DFT results

Calculations on SnGeTe2 (Cm) with PET-MAD-S 1.6 (machine-learned potential) yield a volume of 30.5 Å³/atom.

With PET-MAD-S 1.6 (machine-learned potential), we obtain for VPbS2 (P63/mmc) (-1% biaxial strain in the (11-20) plane) a volume of 19.9 Å³/atom.

Calculations on NaFeF3 (Cmcm) (no spin) with PBE0 yield a computed band gap of 5.51 eV.

Calculations on Mg3Zn5O8 (P3m1) (ordered, space group P3m1, 12% unlike pairs) with rigid-ion Morse (force field) yield a volume of 11.8 Å³/atom.

With HSE06, we obtain for Sr3Zr2SnO9 (P4/mmm) (at the lattice parameters of Sr3Ti2SnO9) a computed band gap of 5.28 eV.

With LDA, we obtain for a sheet of InSe a hole mass (harmonic mean over directions) of 3.605 m_e.

With LDA, we obtain for Ge3Si (P-4m2) a lowest optical phonon at the zone centre (negative if imaginary) of 75.05 cm⁻¹.

With LDA, we obtain for B2NP (P-6m2) a bulk modulus of 102 GPa.

Calculations on In3PAsSb (Cm) ((001) biaxial strain, ε = -1.2%) with MACE-MPA-0 (machine-learned potential) yield a volume of 30.2 Å³/atom.

Calculations on a freestanding sheet of GeSb2SeTe3 (-1% uniaxial strain along the shortest lattice vector) with LDA yield a computed smallest direct gap of 0.516 eV.

Calculations on CaLaAuSi3 (Amm2) ((001) biaxial strain, ε = -1.5%) with LDA (remark: doubtful) yield a density of states within about 0.4 eV of the Fermi level of 0.444 states/eV per atom and an energy relative to the unstrained cell of 4.421 meV/atom.

Calculations on In2GaAlN4 (Pm) ((010) biaxial strain, ε = +2%) with PBE yield a longest distance from N to its first shell of neighbours of 2.232 Å and a strain normal to the (010) plane of -1.264 %.

With PBE0, we obtain for Pb3SnTi2O9 (Cm) a computed smallest direct gap of 4.639 eV.

With PBE, we obtain for a sheet of HfZrS4 (+1.2% uniaxial strain along a shortest lattice vector) an energy relative to the unstrained cell of 1.262 meV/atom and a uniaxial stress, positive in tension of 0.872 N/m.

With PET-OMat-S (machine-learned potential), we obtain for InGaSb2 (P3m1) (at p = 1 GPa) a lowest optical phonon at the zone centre (negative if imaginary) of 29.69 cm⁻¹.

With LDA, we obtain for KLaTi2O6 (P4/mmm) a volume of 11.5 Å³/atom.

As measured, MoN (P63mc) has a volume of 10.01 Å³/atom (diffraction). With optB86b-vdW, we obtain for δ2-MoN a volume of 10.1 Å³/atom.

In the lab, PdCu (Pm-3m) at ambient pressure shows a volume of 13.34 Å³/atom (diffraction). Calculations on B2 PdCu (at p = 12 GPa) with PBE yield a volume of 12.9 Å³/atom.

With r²SCAN+D3(BJ), we obtain for a freestanding sheet of Ga4SeS3 (uniaxial strain ε_yy = +0.8%, y in-plane and ⊥ shortest lattice vector) a computed band gap of 2.74 eV.

Calculations on RuCoNi2Si8 (P4/mmm) with PBEsol yield a density of states within about 0.4 eV of the Fermi level of 0.323 states/eV per atom.

With r²SCAN, we obtain for Hg2Zn2Se2TeS (P3m1) a volume of 26.5 Å³/atom.

With PBE, we obtain for Tm2LaCo4Si4 (Immm) a lattice constant a of 3.963 Å, a lattice constant b of 3.997 Å and a lattice constant c of 23.20 Å.

Calculations on Li2H6SeSO10 (P1) (under biaxial strain of +1.6% in the (010) plane, other dimensions fixed) with PBEsol yield an energy relative to the unstrained cell of 1.064 meV/atom and a mean in-plane stress, positive in tension of 1.057 GPa.

Calculations on W6PtAl (Pm-3) with EAM (force field) yield a volume of 16.7 Å³/atom.